Computed values

PET-OMat-S (machine-learned potential) gives orthorhombic BaLuCuS2Se (space group Cmcm) an E_form of -1.6 eV/atom.
r2SCAN+D3(BJ) gives trigonal HfSn4Se10 (space group P-3m1) ((0001) in-plane biaxial strain of -0.5%) a cell length a of 3.789 angstrom, a c of 31.26 angstrom, a ρ of 6.165 g/cm^3, an average nearest-neighbor distance of 2.696 angstrom, a minimum first-shell distance around Hf of 2.673 angstrom and a longest Hf bond length in the first coordination shell of 2.673 angstrom.
r2SCAN-L gives tetragonal NbNi (space group P4/mmm) (fixed NbPd cell) a total magnetic moment per atom of 0.0 Bohr magnetons per atom.
PBEsol predicts that cubic perovskite TlMnF3 ([001] axis strained uniaxially by +1%) has a ρ of 7.029 g/cm^3, an average nearest-neighbor distance of 2.276 angstrom, a minimum first-shell distance around Tl of 2.965 angstrom, a longest Tl bond length in the first coordination shell of 2.985 angstrom and a mean transverse strain ε_trans of -0.307 %. Experiment gives unstrained TlMnF3 (cubic perovskite, Pm-3m) a density of 6.79 g/cm³.
HSE12 gives rhombohedral TaTe2 (space group R-3m) a calculated E_gap of 0.0 eV. When TaTe2 (C2/m) is measured, the band gap is 0 eV (metallic, no gap).
HSE06+D3(BJ) gives rhombohedral NbS2 (space group R-3m) an E_form of -1.2 eV/atom. Experiment gives NbS2 (phase not stated) a formation enthalpy of -356 kJ/mol (298.15 K).
HSE06 gives trigonal In2Al4As5Sb (space group P3m1) ((0001) in-plane biaxial strain of +1%) a cell length a of 4.201 angstrom, a c of 20.47 angstrom, a ρ of 4.425 g/cm^3, an average nearest-neighbor distance of 2.518 angstrom, a minimum first-shell distance around As of 2.461 angstrom and a longest As bond length in the first coordination shell of 2.650 angstrom.
r²SCAN predicts that orthorhombic Ca2CdPSb (space group Cmc21) ([100] axis strained uniaxially by +1%) has a calculated E_gap of 1.2 eV.
PBEsol predicts that Ag3Te6BrCl2 (space group P1) has a ρ of 6.068 g/cm^3, an average nearest-neighbor distance of 2.749 angstrom, a cell length a of 6.295 angstrom, a b lattice parameter of 6.678 angstrom, a c of 8.769 angstrom and a ⟨dNN⟩ (Ag site, 4-fold coordination) of 2.719 angstrom.
r²SCAN predicts that orthorhombic Fe2Pt3Al (space group Cmmm) (AFM, alternating (100) planes) has a total magnetic moment per atom of 0.0 Bohr magnetons per atom.
LDA predicts that tetragonal ordered Al0.8Ga0.2As (space group I-4) (remark: doubtful) has an average electron effective mass of 0.32 m_0.
rSCAN predicts that monoclinic YAsO4 (space group P21/c) has an average electron effective mass of 0.49 m_0.
HSE12s predicts that triclinic MnTiF6 (space group P-1) (-3% (010) biaxial strain, out-of-plane dimension fixed) (remark: doubtful) has a hole effective mass (harmonic mean over directions) of 1.970 m_0.
PBEsol gives monoclinic ordered TiNiGe0.25Si0.75 (space group Pm) a cell length a of 6.119 angstrom, a b lattice parameter of 3.645 angstrom, a c of 6.986 angstrom, a ρ of 6.214 g/cm^3, an average nearest-neighbor distance of 2.386 angstrom and an interaxial angle β in the conventional cell of 90.27 degrees.
WC gives monoclinic Ba3Sc2Bi4 (space group C2/m) (remark: doubtful) an average electron effective mass of 1.52 m_0.
PBEsol gives VTaNbN3 (space group P3m1) a cell volume per atom of 10 A^3/atom.
GW (G₀W₀@r2SCAN) gives monoclinic ordered KTa0.5Nb0.5O3 (space group Cm) a calculated E_gap of 3.6 eV. When KTa0.5Nb0.5O3 (alloy) is measured, the band gap is 3.6 eV.
r²SCAN predicts that YCuZnGa2 (space group I4mm) has an E_form of -0.5 eV/atom.
PBEsol predicts that full-Heusler MnIr2Si has a minimum optical phonon frequency ω_min at the Γ point (imaginary modes negative) of 136.2 cm^-1.
LDA gives TiTaNiAl5 (space group P2) (remark: doubtful: it includes the strain energy of another functional's geometry) an E_form of -0.3 eV/atom.
r²SCAN gives monoclinic Ga2AlTe4 (space group C2) (remark: doubtful: it includes the strain energy of another functional's geometry) a ΔE relative to the I-42m configuration of 34.70 meV atom⁻¹.
r2SCAN+D3(BJ) gives rhombohedral CdPbF6 (space group R-3) a calculated Eg (direct) of 2.210 eV.
mBEEF gives tetragonal UBiTe (space group P4/nmm) ((001) in-plane biaxial strain of +3%) a total magnetic moment per atom of 0.9 Bohr magnetons per atom. When unstrained UBiTe (P4/nmm) is measured, the saturation moment per atom is 0.7333 μB (single crystal, along c, 2 K, VSM magnetisation against field).
PBEsol predicts that RuCo4NiIn2 (space group R-3m) has a total magnetic moment per atom of 0.9 Bohr magnetons per atom.